Simulation summary

L12 Pt3Zn; PW91; V/N: 15.2 Å3/atom [lab value: volume 14.75 Å³/atom (diffraction)]
CuPt-ordered copper gallium sulfide; DFT-PBE; V/N: 17.9 Å3/atom [lab value: CuGaS2 (I-42d): volume 18.75 Å³/atom (diffraction)]
ordered Ta0.4Nb0.6As (R-3m, No. 166); DFT (LDA); V/N: 17.6 Å3/atom
AuCuSn2 (P-6m2, No. 187); DFT-PBE; V/N: 21.5 Å3/atom
rock-salt HfN (Fm-3m); rev-vdW-DF2; V/N: 11.5 Å3/atom [lab value: volume 11.53 Å³/atom (diffraction)]
ordered ZnSe0.5Te0.5 (P3m1, No. 156), -2.4% uniaxial strain along [0001]; DFT-PBE; V/N: 26.2 Å3/atom
CrFeO3 (R-3, No. 148), -2.4% uniaxial strain along [0001]; rigid-ion Morse (force field); V/N: 9.6 Å3/atom
NaSbHf2O6 (I-42m); PET-OMat-S (machine-learned potential); V/N: 13.2 Å3/atom
Rb2AgSb (Cmcm, No. 63), -0.8% biaxial strain in the (100) plane; PET-OMat-S (machine-learned potential); V/N: 39.1 Å3/atom
Rh11Co4Zn (P2/m, No. 10); DFT-PBE; V/N: 14.7 Å3/atom
Au2In3Bi (R3m); DFT-PBEsol; V/N: 24.7 Å3/atom
PtAsCu6 (Fm-3m, No. 225); RPBE; V/N: 13.5 Å3/atom
Zr2GeSiO8 (Cmm2); rigid-ion Morse (force field); V/N: 10.8 Å3/atom
AlSb (aluminum antimonide) (Pmmn, No. 59), -1.6% biaxial strain in the (100) plane; DFT-PBEsol; V/N: 22.8 Å3/atom [lab value: unstrained AlSb (F-43m): volume 28.86 Å³/atom (diffraction)]
FePtNi6 (Pmm2, No. 25), -1% biaxial strain in the (010) plane; DFT-PBEsol; V/N: 11.0 Å3/atom
TaW2Mo3 (Pm, No. 6), +1.5% uniaxial strain along [100]; EAM (force field); V/N: 16.2 Å3/atom
ordered CuCl0.5I0.5 (P3m1, No. 156); DFT-PBEsol; V/N: 22.4 Å3/atom
Ru4Ge3Pb (R3, No. 146); PET-MAD-S 1.6+D3(BJ) (machine-learned potential); V/N: 15.3 Å3/atom
ordered SrZr0.5Ti0.5O3 (Pmm2, No. 25), at 6 GPa; DFT-r2SCAN; V/N: 12.8 Å3/atom
OsFeSb3As (Pm), -1.5% uniaxial strain along [010]; SevenNet-l3i5 (machine-learned potential); V/N: 19.5 Å3/atom
SnIn2S2Te2 (I-4m2, No. 119); DFT-PBE; V/N: 28.1 Å3/atom
BaSrZrTiO6 (Pmm2), +1.5% uniaxial strain along [001]; DFT-PBEsol; V/N: 13.5 Å3/atom
Sr2TiNbO6 (P4/mmm, No. 123), +2.4% biaxial strain in the (100) plane; PET-MAD-S 1.6 (machine-learned potential); V/N: 13.0 Å3/atom
InGa2As3 (P3m1, No. 156); DFT-r2SCAN; V/N: 24.7 Å3/atom